Ag2In4BiSbTe4 (C222); PET-MAD-S 1.6+D3(BJ) (machine-learned potential); average volume per atom 34 A^3/atom
Au$_2$Ag$_2$Ga (No. 63); r²SCAN; average volume per atom 18 A^3/atom
ordered Ta$_{1.5}$Nb$_{1.5}$Pt (No. 25); r2SCAN+SOC; average volume per atom 17 A^3/atom
Y2Al3Si2 (C2/m); PET-OMat-S (machine-learned potential); average volume per atom 19 A^3/atom; vs experiment: volume 19.11 Å³/atom (293 K, diffraction)
Cd4HgS4Te (Cm); HSE; average volume per atom 27 A^3/atom
β-acetonitrile (C$_2$H$_3$N), at p = 3 GPa; PET-OMat-S+D3(BJ) (machine-learned potential); average volume per atom 8 A^3/atom; vs experiment: C2H3N (Cmc21) at ambient pressure: volume 10.74 Å³/atom (206 K, diffraction)
Bi$_8$Te$_3$ (No. 166), uniaxial strain ε = -1% along [0001]; GFN1-xTB (tight binding); average volume per atom 32 A^3/atom
GaAlPAs (P3m1), +3% biaxial strain in the (0001) plane; PET-MAD-S 1.6 (machine-learned potential); average volume per atom 23 A^3/atom
HfNi$_2$Ru$_4$Zn (No. 38), -0.75% equibiaxial strain in (001); PET-OMAD-S (machine-learned potential); average volume per atom 13 A^3/atom
LaMoN$_3$ (No. 11), -2% equibiaxial strain in (001); CHGNet 0.3.0 (machine-learned potential); average volume per atom 17 A^3/atom
BaCuGa$_3$ (No. 107), +0.8% equibiaxial strain in (001); GGA-PBEsol; average volume per atom 21 A^3/atom
Pb$_2$SnS$_3$ (No. 59), -0.5% equibiaxial strain in (001); GGA-PBEsol; average volume per atom 25 A^3/atom